Within rVV10, NiCO5 [P1] is found to have a largest spin moment on one atom of 1.141 μB.
A B substitutional on C (site 1 of 2) in orthorhombic NaLaC2O6 [#26] (on 1 of 8 sublattice sites) was studied in OFR2, where its largest spin moment on one atom equals 0.083 μB.
Within HISS, monoclinic MnGeO3 [#15] (remark: not the ground state) is found to have a largest spin moment on one atom of 4.463 μB. Measurements on it find an ordered moment of 4.29 μB (for Mn, 4 K, neutron powder diffraction).
A Se substitutional on I (next to 2 Ga, 3 K and 1 Na) in monoclinic K2NaGaI4 [#10] (dopant: Se, 6.25%) was studied in optB88-vdW (remark: doubtful: the cell's symmetry or starting geometry may have kept it from a lower structure), where its largest spin moment on one atom equals 0.246 μB.
Within vdW-DF2, monoclinic BaVAs2O8 [#12] is found to have a largest spin moment on one atom of 0.928 μB.
Within AM05, AgNi2AsO6 [R3] is found to have a largest spin moment on one atom of 1.383 μB.
A (010)-oriented surface of monoclinic SrCuMnSe3 [#11] (d_slab = 3.9 Å) was studied in HISS, where its largest spin moment on one atom equals 4.227 μB.
Within HSE, a (001) film of Sr2Sn (about 10 Å thick, with Eu for the outermost Sr) is found to have a largest spin moment on one atom of 7.019 μB.
Within r2SCAN+rVV10, monoclinic TiTaO4 [#14] is found to have a largest spin moment on one atom of 0.693 μB.
tetragonal MnAl2Ga [#136] was studied in MVS, where its largest spin moment on one atom equals 1.267 μB.
Within r²SCAN, the neutral O interstitial in trigonal AgCuF6 [#149] (24-atom supercell) (remark: doubtful) is found to have a largest spin moment on one atom of 1.051 μB.
Within PBEsol+U, a (100)-oriented surface of tetragonal ReCr2O6 [#136] (d_slab = 4.5 Å) is found to have a largest spin moment on one atom of 3.058 μB.
A neutral P vacancy (site 1 of 4) in Al4P3As [Amm2] (32-atom cell) was studied in r²SCAN, where its largest spin moment on one atom equals 0.068 μB.
V2CrGaO6 [R3] was studied in mTASK, where its largest spin moment on one atom equals 3.007 μB.
A (110)-oriented surface of orthorhombic TiVO4 [#20] (d_slab = 13.8 Å) was studied in HSEsol, where its largest spin moment on one atom equals 1.433 μB.
Within HSE, Fe5O8 [C2/m] is found to have a largest spin moment on one atom of 4.185 μB.
Within GGA-PBEsol, the (010) surface of MgMnBi2S4Br2 [C2/m] (7.8 Å film) (remark: not the ground state) is found to have a largest spin moment on one atom of 4.211 μB.
A (001)-oriented surface of monoclinic wolframite-type CuWO4 (d_slab = 10.0 Å) was studied in GGA-PBEsol (remark: not the ground state), where its largest spin moment on one atom equals 0.572 μB.
Within BEEF-vdW, Pu4S3OF4 [I-42m] is found to have a largest spin moment on one atom of 5.064 μB.
rhombohedral InCoF6 [#148] was studied in r2SCAN-L, where its largest spin moment on one atom equals 3.127 μB.
Within HSE, rhombohedral HoTlSe2 [#166] is found to have a largest spin moment on one atom of 4.006 μB.
A thin film exposing the (110) face of TiTaMnIr (~9 Å thick) was studied in GGA-PBEsol (remark: doubtful), where its largest spin moment on one atom equals 0.235 μB.
Within HSE, a (10-11) film of Ta6Mo (about 8 Å thick ({653} on the underlying cubic axes), with V for the outermost Ta) is found to have a largest spin moment on one atom of 2.258 μB.
Within HISS, a neutral Cl vacancy (site 2 of 2) in monoclinic MoO2Cl2 [#9] (30-atom supercell) (remark: doubtful: the result may have an error that comes from the set-up or the analysis) is found to have a largest spin moment on one atom of 0.482 μB.
Within rVV10, an Au substitutional on Ge in orthorhombic CuGeO3 [#51] (on 1 of 6 sublattice sites) (remark: not the ground state) is found to have a largest spin moment on one atom of 0.512 μB.
CsLiFeS2 [Cmme] was studied in r2SCAN+rVV10, where its largest spin moment on one atom equals 3.390 μB.
A (001)-oriented surface of tetragonal VNbO4 [#88] (d_slab = 12.6 Å) was studied in WC, where its largest spin moment on one atom equals 1.801 μB.
A (11-20)-oriented surface of trigonal AcCuTeO6 [#149] (d_slab = 10.4 Å) was studied in GGA-PBEsol, where its largest spin moment on one atom equals 0.890 μB.
cubic CaCu3Ge4O12 [#204] was studied in PBEsol+U, where its largest spin moment on one atom equals 0.687 μB. In experiments on it, the ordered moment is 1.1 μB (polycrystal, for Cu, 5 K, SQUID saturation magnetization per Cu).
TiV7O16 [P1] was studied in GGA-PBEsol, where its largest spin moment on one atom equals 0.906 μB and its energy of mixing from TiO2 and VO2 in the Pbca structure equals 8.855 meV/atom.
An As substitutional on O (next to 6 Sr) in cubic BaSr3O4 [#221] (on 1 of 16 sublattice sites) was studied in HSE (remark: doubtful: differences from other cells or methods may come from unequal k-meshes, smearings or other settings), where its largest spin moment on one atom equals 0.354 μB.
Within r2SCAN+rVV10, monoclinic MnPdO4 [#12] (remark: not the ground state) is found to have a largest spin moment on one atom of 2.709 μB.